crystal  space group  theory  result  experiment
MgZn3S4  Pmn21  r2SCAN  net moment 0.0 μB per atom  -
V3Ni12Al  P-6m2  r2SCAN  computed band gap 0.0 eV  -
antifluorite Mg2Ge  -  HSE06  computed least direct gap 1.75 eV; computed band gap with spin-orbit coupling 0.44 eV  smallest direct gap = 1.6 eV (fluorite, Γ15 to Γ1 transition, from optical spectra), band gap = 0.57 eV (optical indirect gap)
triclinic CuC4NH3I  P-1, No. 2  r2SCAN  net moment 0.0 μB per atom  -